formula; symmetry; system; theory; remark; result; lab value
La2PdCu; P4/mmm; -; DFT-r2SCAN; without LO-TO splitting; top optical phonon 115 cm-1; -
ordered Sn0.5Ge0.4Si0.1; Imm2; P = 6 GPa; DFT-HSE06; doubtful; calculated smallest direct gap 0.278 eV; -
Nb2VCu; Ama2; -; DFT-PBEsol; -; volume 15.0 Å³/atom; -
WTaGe2Si2; Cm; -; DFT-PBEsol; without LO-TO splitting; top optical phonon 370 cm-1; -
Nb3MoCN2; Immm; -; DFT-r2SCAN; -; "electron-phonon coupling constant λ 1.140; electrons' mean free path at 300 K 3.084 nm"; -
ordered Mg0.2Hg0.8S0.2Te0.8; I-4m2; P = 1.5 GPa; PET-OMat-S (machine-learned potential); without LO-TO splitting; top optical phonon 270 cm-1; -
HfGa2; P6/mmm; -; rMS-RPBEl; -; volume 17.3 Å³/atom; HfGa2 (I41/amd): volume = 17.36 Å³/atom (diffraction)
SrMg3Cu2; P6/mmm; -; DFT-PBEsol; -; "density of states within about 0.2 eV of the Fermi level 0.566 states/eV per atom; shear modulus (Hill average) 22.03 GPa; Young's modulus (Hill average) 56.79 GPa; elastic constant C11 62.92 GPa; elastic constant C12 30.60 GPa; elastic constant C13 33.12 GPa"; -